First-principles data

Within PBE+D3(BJ), NaCl-type aluminium arsenide is found to have a mean density of states in a window of roughly ±0.2 eV centred on EF of 0.389 states/eV per atom, a Fermi-surface average of vF of 7.622 10⁵ m/s and a relative total energy (Pa-3 phase taken as zero) of 72.38 meV/atom. Within DFT-PBE, GaInSc2N4 (Pmm2) (remark: doubtful) is found to have a hole conductivity effective mass (directional harmonic mean) of 0.620 m₀. FeMnF4 (P-4m2) was studied in PBE+U, where its maximum atom-resolved spin moment equals 4.680 μB. YScO3 (R3c) ([0001] axis strained uniaxially by -0.75%) was studied in DFT-r2SCAN (remark: doubtful), where its hole conductivity effective mass (directional harmonic mean) equals 1.710 m₀. hollandite Ru4RbO8 ((001) biaxial strain, ε = +1.2%) was studied in DFT-PBEsol, where its average volume per atom equals 12.0 Å3/atom. A 2D form of PbSnSSe was studied in HSEsol, where its computed electronic band gap equals 1.20 eV. SnSc3B (Pm-3m) (under 6 GPa pressure) was studied in PET-OMat-S (machine-learned potential), where its average volume per atom equals 18.9 Å3/atom. Experiment gives SnSc3B (Pm-3m) at ambient pressure a volume of 19.10 Å³/atom (diffraction). Cu6S4SeTe (P3m1) was studied in PBEsol+D3(BJ) (remark: doubtful: it includes the strain energy of another functional's geometry), where its ΔHf equals -0.14 eV atom⁻¹. Ba3SrZr2O8 (Amm2) (+1.5% uniaxial strain along [001]) was studied in DFT-r2SCAN, where its average volume per atom equals 16.7 Å3/atom. Within DFT-PBEsol, NbWAl6 (P4/mmm) (at 8 GPa) is found to have an average volume per atom of 14.5 Å3/atom. Within DFT-PBE, Rb3Cl2Br (P-6m2) is found to have an ε(0) of 5.9. Ga4PAs3 (Pm) (under 2 GPa pressure) was studied in HSE06@PBE, where its computed electronic band gap equals 1.59 eV. When Ga4PAs3 (alloy, F-43m) is measured, the band gap is 1.72 eV (film, photoluminescence). Within DFT-r2SCAN, B2CS (R3m) (at 4.5 GPa) is found to have a hole conductivity effective mass (directional harmonic mean) of 0.362 m₀. Within DFT-r2SCAN, Sn2SeTe (P4mm) is found to have a mean density of states in a window of roughly ±0.2 eV centred on EF of 0.395 states/eV per atom and a Fermi-surface average of vF of 6.294 10⁵ m/s. hafnium(IV) silicate (P-4m2) (under 20 GPa pressure) was studied in SCAN, where its average volume per atom equals 9.0 Å3/atom. Experiment gives HfSiO4 (I41/amd) at ambient pressure a volume of 10.73 Å³/atom (diffraction). Ag2NaPS4 (I-42m) was studied in DFT (LDA), where its D_calc equals 3.948 g/cm³, its average nearest-neighbour interatomic distance equals 2.244 Å, its a equals 5.970 Å, its c-axis length equals 9.391 Å and its mean bond length between the P site and its 4 nearest neighbours equals 2.052 Å.